Calculated properties

Formula; Symmetry; System; Theory; Remark; Result; experiment
Au2Al; P63/mmc; -; GGA-PBEsol; -; density of states within about 0.2 eV of the Fermi level 0.227 states/eV per atom; -
Fe7Co; I4/mmm; -; SevenNet-0 (machine-learned potential); -; "elastic constant C44 97.18 GPa; Poisson's ratio (Hill average) 0.290; longitudinal speed of sound in a polycrystal 4.351 km/s; transverse speed of sound in a polycrystal 2.365 km/s; elastic Debye temperature 349.0 K"; -
monoclinic C6N6S3; P2_1; at p = 2 GPa; r2SCAN+D3(BJ); -; volume 14.1 Å³/atom; C6N6S3 (Pbca) at ambient pressure: volume = 18.88 Å³/atom (diffraction)
orthorhombic MnFe5Pd2; Pmmm; biaxial ε_∥ = -1%, (001) plane; r²SCAN; -; "density of states within about 0.2 eV of the Fermi level 0.640 states/eV per atom; spin polarisation near the Fermi level -58.46 %; largest spin moment on one atom 3.849 μB; energy relative to the unstrained cell 1.036 meV/atom; mean in-plane stress, positive in tension -1.012 GPa"; -
trigonal Co2Ni; P-3m1; -; EAM (force field); -; "shear modulus (Hill average) 69.51 GPa; Young's modulus (Hill average) 184.6 GPa; elastic constant C11 299.7 GPa; elastic constant C12 130.8 GPa; elastic constant C13 106.3 GPa; elastic constant C33 321.1 GPa"; -
orthorhombic MoRu2Co; Cmcm; -; GGA-PBEsol; -; density of states within about 0.2 eV of the Fermi level 0.704 states/eV per atom; -
pyrite-type IrO2; -; -; PET-MAD-S 1.6 (machine-learned potential); -; "shear modulus (Hill average) 170.1 GPa; Young's modulus (Hill average) 423.1 GPa; elastic constant C11 463.7 GPa; elastic constant C12 181.3 GPa; elastic constant C44 192.6 GPa; Poisson's ratio (Hill average) 0.244"; -
ZnHfO3; R-3; -; HSE; -; mean electron mass 0.40 m_e; -
monoclinic Sr3RuO6; C2/m; -; GGA-PBEsol; -; energy of formation -2.21 eV/atom; -
perovskite YGaO3; -; -; HSE; -; calculated smallest direct gap 5.764 eV; -
P4S9; P21/c; -1% uniaxial strain along [100]; rVV10; -; volume 24.7 Å³/atom; unstrained P4S9 (P21/c): volume = 25.03 Å³/atom (diffraction)
Cs2TiClBr5; I4mm; -; GGA-PBEsol; -; bulk modulus 12 GPa; -
cubic Mg2Ni; Fm-3m; -; GGA-PBEsol; -; bulk modulus 57 GPa; -
trigonal Co3Pd2Ni3; P3m1; -; r²SCAN; -; net moment 1.05 μB/atom; -
Ag3Mn3VTe8; R-3m; -; r²SCAN; -; "density of states within about 0.4 eV of the Fermi level 0.426 states/eV per atom; spin polarisation near the Fermi level 71.46 %; shear modulus (Hill average) 17.04 GPa; Young's modulus (Hill average) 45.82 GPa; elastic constant C11 74.61 GPa; elastic constant C12 31.85 GPa"; -
trigonal SrZrSeO6; P312; -; PET-OMat-S (machine-learned potential); -; lowest optical phonon at the zone centre (negative if imaginary) 82.41 cm⁻¹; -
Sr2Cu2O5; Pbam; -2.4% uniaxial strain along [100]; r²SCAN; -; "density of states within about 0.4 eV of the Fermi level 0.477 states/eV per atom; energy relative to the unstrained cell 3.354 meV/atom; uniaxial stress, positive in tension -3.639 GPa"; -
trigonal Ni2Cu4Al9; P-3m1; at p = 5 GPa; r²SCAN; -; density of states within about 0.4 eV of the Fermi level 0.209 states/eV per atom; -
orthorhombic Br; Cmce; -; HSE06+D3; -; volume 35.6 Å³/atom; volume = 32.25 Å³/atom (80 K, diffraction)
Sn3GeSi2; C2221; -; r²SCAN; -; "hole mass (harmonic mean over directions) 0.070 m_e; energy relative to the I-4m2 order -0.551 meV/atom"; -
tetragonal Ba2Ga3Al4Ge; P-4m2; biaxial ε_∥ = +1.5%, (001) plane; r²SCAN; -; "density of states within about 0.2 eV of the Fermi level 0.216 states/eV per atom; energy relative to the unstrained cell 3.401 meV/atom; mean in-plane stress, positive in tension 1.564 GPa"; -
orthorhombic Zn5Ir6Al; Immm; +1% uniaxial deformation along [100]; vdW-DF; -; density of states within about 0.4 eV of the Fermi level 0.695 states/eV per atom; -
tetragonal VIrCoGe; P4mm; -; TM; -; volume 13.0 Å³/atom; -
trigonal BaFeCoO6; P312; at p = 1.5 GPa; HSE; -; "shear modulus (Hill average) 44.73 GPa; Young's modulus (Hill average) 118.4 GPa; elastic constant C11 208.2 GPa; elastic constant C12 90.35 GPa; elastic constant C13 70.85 GPa; elastic constant C33 146.8 GPa"; -
hexagonal SrMn2Al9; P6/mmm; -; revTPSS; -; net moment 0.26 μB/atom; -
orthorhombic MoCu; Pnma; -; LDA; doubtful: it includes the strain energy of another functional's geometry; energy relative to the Pmma structure 9.34 meV/atom; -
orthorhombic MgFePd6; Cmcm; -; GGA-PBEsol; -; volume 14.4 Å³/atom; -
orthorhombic Li2Pt2Ga; Immm; -; PET-MAD-S 1.6 (machine-learned potential); -; "shear modulus (Hill average) 29.57 GPa; Young's modulus (Hill average) 77.91 GPa; Poisson's ratio (Hill average) 0.318; longitudinal speed of sound in a polycrystal 3.350 km/s; transverse speed of sound in a polycrystal 1.732 km/s; elastic Debye temperature 229.3 K"; -
TiO2; I41/amd; -; SevenNet-0+D3(BJ) (machine-learned potential); -; volume 24.6 Å³/atom; TiO2 (P42/mnm): volume = 10.38 Å³/atom (diffraction)
tetragonal CaTaN2; I4_1/amd; -; GGA-PBEsol; without LO-TO splitting; top optical phonon 612 cm-1; -
HfNi4S4; I-42m; -; SevenNet-l3i5 (machine-learned potential); without LO-TO splitting; top optical phonon 391 cm-1; -
orthorhombic CsMg2Cd2As3; Pmmm; -; r²SCAN; -; "lattice constant a 4.473 Å; lattice constant b 4.504 Å; lattice constant c 10.91 Å; density 4.767 g/cm³; mean distance to the nearest neighbour 2.836 Å"; -